Calculated properties

Y2Si2O7, film with its surfaces parallel to the (110) planes, ≈11-Å-thick layer by WC → electron affinity 2.1 eV
HfNbN2 (P4/mmm) by DFT-PBEsol → volume per atom 11 Å3/atom
AlH3 (11-20) surface (R-3c), slab thickness = 6.7 Å by r2SCAN+D3(BJ) → electron affinity 4.0 eV
CdPb3O4 (P4mm), sheet, 1 layer by HSE06@PBE → calculated band gap 2.7 eV
ordered Zr0.25Ti0.75N (P4/mmm) by DFT-PBEsol → formation energy from the elements -1.9 eV atom⁻¹
HfHgO3 (R32) by HSE06@PBE → calculated band gap 1.6 eV
zinc-blende CuCl (F-43m), (110) surface, 9.4 Å film by PET-OMAD-S+D3(BJ) (machine-learned potential) → surface energy per unit area 0.3 J/m2
SnCdSSe (R3m), 2D sheet, 4-layer by rev-vdW-DF2 (remark: doubtful) → valence band maximum below the vacuum level 4.5 eV
In2GaSb2As (100) surface (Imm2), slab thickness = 8.8 Å by r2SCAN+D4 → electron affinity 3.8 eV
Hf5ZrN6 (C2/m) by PET-OMAD-S (machine-learned potential) → modulus of rigidity (Hill average) 153.4 GPa, isotropic Young's modulus in the Voigt–Reuss–Hill (VRH) scheme 384.7 GPa, Poisson's ratio (Voigt–Reuss–Hill average) 0.254, polycrystalline P-wave velocity 6.000 km s⁻¹, shear sound speed (polycrystalline) 3.446 km s⁻¹, ΘD (elastic) 505.8 K
Li2SnN2 (P-3m1) by DFT-HSE06 → calculated widest band gap in the vicinity of the Fermi level 3.189 eV, calculated gap between the highest occupied and lowest unoccupied levels 3.189 eV
Zn2SSe (R3m), (11-20) surface, 7.8 Å film by HSE06@PBE → calculated direct band gap 3.257 eV
SnBiSbTe4 (C2/m) by LAK → electronic DOS in a window of about ±0.4 eV centered on the Fermi energy 0.354 states/eV per atom
WSeTe (P63mc), 2D sheet, 1L by PBE+D3(BJ) → mean NN distance 2.604 angstrom, thickness t measured between outermost atomic centres 3.513 angstrom, cell parameter a 3.390 angstrom
alpha-AlF3 (R-3c) by DFT-PBE → volume per atom 12 Å3/atom; vs experimental value: volume = 10.92 Å³/atom (diffraction)
SiTe2 (P-3m1) by PBE+D3(BJ) → electronic DOS in a window of about ±0.2 eV centered on the Fermi energy 0.474 states/eV per atom, ⟨vF⟩ 5.563 10⁵ m/s
SnGeSb4S3Te5 (Pm) by r2SCAN+rVV10 (remark: doubtful: it includes the strain energy of another functional's geometry) → mixing energy relative to Ge2Sb4S3Te5 and Sn2Sb4S3Te5 in the Pm structure 8.324 meV per atom
Nb3AlC2 (P63/mmc), neutral niobium vacancy (V_{Nb}) (3-fold site), vs. pure elements, 48 atoms/cell by PET-OMAD-S (machine-learned potential) → formation energy E_f 3.8 eV
CdZn2SSe2 (11-20) surface (P3m1), slab thickness = 10.1 Å by PBEsol+D3 (remark: doubtful: it includes the strain energy of another functional's geometry) → surface energy per unit area 0.7 J/m2
ordered Hg0.5Zn0.5S (11-20) surface (P3m1), slab thickness = 7.9 Å by RPBE → valence band maximum below the vacuum level 5.8 eV
LaPd3Pt2 (P6/mmm) by DFT-PBEsol → theoretical density 12.97 g/cm^3, mean NN distance 2.745 angstrom, cell parameter a 5.360 angstrom, unit-cell edge length c 4.365 angstrom, avg. distance from Pd to its 6 NNs 2.677 angstrom, avg. distance from Pt to its 6 NNs 2.675 angstrom
Hf3SeS5, 2D sheet by optB86b-vdW → valence band maximum below the vacuum level 6.9 eV
ordered AlP0.75As0.25 (Amm2), neutral aluminum vacancy (V_{Al}) (next to 4 P), in-plane strain: -1.2% biaxial, plane: (001), cell size: 32 atoms, μi = μi(pure element) by SCAN (remark: doubtful: it includes the strain energy of another functional's geometry) → formation energy E_f 5.6 eV
CuAl2 (Cmmm), (010) surface, 5.8 Å film by PET-OMAD-S (machine-learned potential) → surface energy per unit area 1.2 J/m2
LiAg3Cl4 (100) surface (C2/m), slab thickness = 6.4 Å by DFT-PBEsol → valence band maximum below the vacuum level 5.9 eV
In3GaAl2N6 (Cm), neutral In vacancy (site 1 of 3), 36-atom cell by DFT-PBE → mean radial shift ⟨Δr⟩ of the defect's first neighbours (negative if inward) 0.109 angstrom, largest displacement magnitude among host-lattice atoms 0.214 angstrom
Sn2GeSiO8 (C2), neutral Ge interstitial, 24-atom cell by DFT-PBEsol → largest displacement magnitude among host-lattice atoms 0.786 angstrom
InGa5Te6 (Cm), 2D sheet, 1L by r2SCAN+D3(BJ) → electron affinity 3.7 eV
PdTa2S6, 2D sheet by DFT-PBE → mean NN distance 2.420 angstrom, thickness t measured between outermost atomic centres 3.660 angstrom, cell parameter a 3.289 angstrom, b 18.33 angstrom, avg. distance from Ta to its 7 NNs 2.516 angstrom
2H-MoTe2, 2D sheet, 1L by HSE03 → calculated band gap 1.4 eV; vs experimental value: MoTe2 (P63/mmc): optical gap = 1.1 eV (monolayer, direct)
PbV2O6 (C2/m), 2D sheet, 2-layer by rev-vdW-DF2 → mean NN distance 1.797 angstrom, thickness t measured between outermost atomic centres 17.96 angstrom, average interlayer spacing 8.943 angstrom
Mn2SbPSe6, 2D sheet by HSEsol (remark: doubtful) → WF 5.7 eV